{"compound": "Y2BiSbSe6", "space_group": "Pm", "method": "WC", "theoretical band-gap energy [eV]": 0.65}
{"compound": "rhombohedral CdTl₄Sb₄Se", "space_group": "No. 160", "method": "HSE06", "theoretical band-gap energy [eV]": 0.00}
{"compound": "NbMoS3Se", "space_group": "P3m1", "system": "+0.75% uniaxial strain along [11-20]", "method": "HSE06+D3(BJ)", "theoretical band-gap energy [eV]": 0.00}
{"compound": "tetragonal TiGa₂Al", "space_group": "No. 119", "method": "HSE03+SOC", "theoretical band-gap energy [eV]": 0.00}
{"compound": "tetragonal Ag₂Rh₅", "space_group": "No. 139", "method": "vdW-DF2", "theoretical band-gap energy [eV]": 0.00}
{"compound": "MgMoN2", "space_group": "P63/mmc", "method": "HSE06", "theoretical band-gap energy [eV]": 1.22}
{"compound": "Ni₃In₂Se₂ shandite", "system": "at p = 16 GPa", "method": "LDA", "theoretical band-gap energy [eV]": 0.00}
{"compound": "cubic ZrCuPdAl", "space_group": "No. 216", "system": "with the lattice vectors of ZrIrPdAl", "method": "HSE06", "theoretical band-gap energy [eV]": 0.00}
{"compound": "orthorhombic Zr₂CoIr₃In₂", "space_group": "No. 21", "system": "+3% equibiaxial strain in (010)", "method": "PBEsol+DMFT", "theoretical band-gap energy [eV]": 0.00}
{"compound": "monoclinic Cs₅F₄Cl", "space_group": "No. 12", "system": "+3.38% [100]/[010] shear strain", "method": "PBEsol", "theoretical band-gap energy [eV]": 5.14}
{"compound": "SrMg2Bi2", "space_group": "Fmmm", "method": "SCAN+rVV10", "theoretical band-gap energy [eV]": 0.00}
{"compound": "rhombohedral B₄Al₃NP₆", "space_group": "No. 160", "method": "HSE06", "theoretical band-gap energy [eV]": 0.46}
{"compound": "Zn3GaAlSe6", "space_group": "R3m", "method": "HSE06", "theoretical band-gap energy [eV]": 0.22}
{"compound": "tetragonal Cs₂SeI₄", "space_group": "No. 139", "system": "-3% equibiaxial strain in (001)", "method": "DD-RSH-CAM", "theoretical band-gap energy [eV]": 3.39}
{"compound": "orthorhombic Rb₃K₂I₅", "space_group": "No. 71", "method": "r²SCAN+D3(BJ)-ATM", "theoretical band-gap energy [eV]": 3.83}
{"compound": "orthorhombic Ga₃Al₂AsSb₄", "space_group": "No. 44", "system": "uniaxially strained by +1.5% along [010]", "method": "HSEsol", "theoretical band-gap energy [eV]": 0.84}
{"compound": "zinc-blende InBi", "method": "r²SCAN+D3(BJ)", "theoretical band-gap energy [eV]": 0.00}
{"compound": "orthorhombic TaNbB₄", "space_group": "No. 47", "system": "superlattice with a 1 + 1 repeat", "method": "AM05", "theoretical band-gap energy [eV]": 0.00}
{"compound": "tetragonal HfZrMoRh", "space_group": "No. 99", "system": "at p = 6 GPa", "method": "LDA", "theoretical band-gap energy [eV]": 0.00}
{"compound": "Ag2Ni3In", "space_group": "R-3m", "method": "HSE06", "theoretical band-gap energy [eV]": 0.00}
{"compound": "orthorhombic SnHf₂SiO₈", "space_group": "No. 71", "method": "LDA", "theoretical band-gap energy [eV]": 2.16}
{"compound": "monoclinic Ag₄Ge₂Te₅S", "space_group": "No. 8", "method": "HSE06", "theoretical band-gap energy [eV]": 0.72}
{"compound": "rhombohedral PbB₂HfO₆", "space_group": "No. 148", "method": "HSE06", "theoretical band-gap energy [eV]": 5.61}
{"compound": "monoclinic Sn₂Te₂SeS", "space_group": "No. 6", "method": "r²SCAN+SOC", "theoretical band-gap energy [eV]": 0.00}
{"compound": "BeZn3Se3Te", "space_group": "P3m1", "method": "DD-RSH-CAM", "theoretical band-gap energy [eV]": 2.17}
{"compound": "tetragonal Mg₃BN₃", "space_group": "No. 123", "system": "-1% equibiaxial strain in (001)", "method": "N12-SX", "theoretical band-gap energy [eV]": 1.52}
{"compound": "monoclinic La₂Fe₂Al₂C", "space_group": "No. 12", "system": "+1.6% equibiaxial strain in (001)", "method": "HSE06", "theoretical band-gap energy [eV]": 0.00}
{"compound": "InAlWO6", "space_group": "P-31c", "system": "+3% biaxial strain in the (0001) plane, other dimensions held", "method": "LC-ωPBE", "remark": "doubtful: the run may have ended in a false, metastable or unconverged electronic or spin state", "theoretical band-gap energy [eV]": 9.58}
{"compound": "cubic RuCoGaGe", "space_group": "No. 216", "method": "PBEsol", "theoretical band-gap energy [eV]": 0.00}
{"compound": "CsCl-type RuSi", "space_group": "No. 221", "system": "+2.25% [110]/[001] shear strain", "experimental value": "unstrained RuSi (P213): band gap 0.31 eV (activated resistivity)", "method": "HSE06", "theoretical band-gap energy [eV]": 0.00}
{"compound": "Cs2NaGaBr6", "space_group": "Fm-3m", "method": "HSE06", "theoretical band-gap energy [eV]": 2.72}
{"compound": "monoclinic Ba₂SrCaS₄", "space_group": "No. 10", "system": "uniaxially strained by +0.75% along [100]", "method": "LDA (VWN)", "theoretical band-gap energy [eV]": 1.99}